Simulation summary

- MgAcReO₆ (P312), neutral interstitial rhenium, calculated in a cell of 27 atoms: r2SCANh theoretical gap between filled and empty levels 1.070 eV, net spin moment of the cell 1 μB, largest spin moment on one atom 1.485 μB
- Mg2CdHgTe4 (P3m1), Bi substituting for Hg, 1 in 4: DD-PBE0 theoretical gap between filled and empty levels 0.000 eV
- GeSi11 (Fmm2), Ga substituting for Si (site 6 of 8), 1 in 33: vdW-DF3-opt1 theoretical gap between filled and empty levels 0.000 eV
- Pb₇S₆Te (R-3m), substitutional selenium on the tellurium site, site fraction 1/4: PBEsol theoretical gap between filled and empty levels 0.129 eV, theoretical widest gap near the Fermi level 0.327 eV
- SrGaAlS₄ (P4/nbm), substitutional tin on the aluminum site, site fraction 1/4: M05-2X theoretical gap between filled and empty levels 3.002 eV, net spin moment of the cell 1 μB, largest spin moment on one atom 0.206 μB
- rutile SnO2 (P42/mnm), P substituting for O, 12.5% P: r2SCAN theoretical gap between filled and empty levels 0.000 eV
- Pb₄O₇Br (C2/m), dopants on mutually distant sites: r2SCAN+D3(BJ) theoretical gap between filled and empty levels 0.157 eV
- BaRuSbO₆ (P312), neutral interstitial barium, calculated in a cell of 27 atoms: B3PW91 theoretical gap between filled and empty levels 1.644 eV, net spin moment of the cell 7 μB, largest spin moment on one atom 2.054 μB
- kesterite Cu2ZnSnSe4 (I-4), Sc substituting for Cu (site 1 of 2), 1 in 10: PBEsol theoretical gap between filled and empty levels 0.000 eV, theoretical widest gap near the Fermi level 0.216 eV; vs measured: undoped Cu2ZnSnSe4 (I-4): band gap = 1.0 eV
- Y₃Sc₄InN₈ (R3m), neutral vacancy on the nitrogen sublattice (site 3 of 8), calculated in a cell of 48 atoms: HSE06 theoretical gap between filled and empty levels 0.000 eV
- CuGaCr4S8 (F-43m): BEEF-vdW (remark: not the ground state) theoretical gap between filled and empty levels 0.000 eV
- In₃Ga₃P₅As (Pm), neutral arsenic-on-gallium antisite (site 2 of 3), calculated in a cell of 24 atoms: v2-sregTM theoretical gap between filled and empty levels 0.000 eV
- tantalum arsenide (I4₁md), substitutional hafnium on the tantalum site, site fraction 1/18: rev-vdW-DF2 theoretical gap between filled and empty levels 0.000 eV
- In₃GaSb₄ (P-4m2): PBEsol theoretical gap between filled and empty levels 0.000 eV
- Pt3Se4Te2, V substituting for Pt (next to 3 Se and 3 Te) in a sheet, 1 in 9: TM theoretical gap between filled and empty levels 0.258 eV
- Cd₂GeAs₄ (Pnma): BEEF-vdW theoretical gap between filled and empty levels 0.122 eV
- ZrSn₄S₇Se₃ (P3m1), substitutional arsenic on the selenium site (site 1 of 3), site fraction 1/9: DD-r2SCANH theoretical gap between filled and empty levels 0.000 eV
- KNa₂BiBr₆ (R3), neutral interstitial potassium, calculated in a cell of 30 atoms: LC-ωPBE theoretical gap between filled and empty levels 6.399 eV, net spin moment of the cell 1 μB, largest spin moment on one atom 0.467 μB
- lanthanum orthoantimonate (C2/c), substitutional phosphorus on the oxygen site (4-fold site), site fraction 1/16: HISS theoretical gap between filled and empty levels 2.011 eV, net spin moment of the cell 1 μB, largest spin moment on one atom 0.490 μB
- fluorite ceria, substitutional carbon on the oxygen site, 6.25% C substitution: HSE06 theoretical gap between filled and empty levels 0.997 eV, net spin moment of the cell 2 μB, largest spin moment on one atom 0.766 μB
- silica (C2/m), substitutional bromine on the oxygen site (site 4 of 8), site fraction 1/24: HISS theoretical gap between filled and empty levels 2.780 eV, net spin moment of the cell 1 μB, largest spin moment on one atom 0.276 μB
- Ga₈AsSb₇ (Amm2), neutral vacancy on the antimony sublattice (site 2 of 4), calculated in a cell of 32 atoms: PBEsol+D3(BJ) theoretical gap between filled and empty levels 0.000 eV
- CdHg2S2Se (Cmc21), Cl substituting for Se, 1 in 6: PBEsol theoretical gap between filled and empty levels 0.000 eV
- In₈P₄As₃Sb (Cm), neutral vacancy on the indium sublattice (site 6 of 8), calculated in a cell of 32 atoms: PBEsol theoretical gap between filled and empty levels 0.000 eV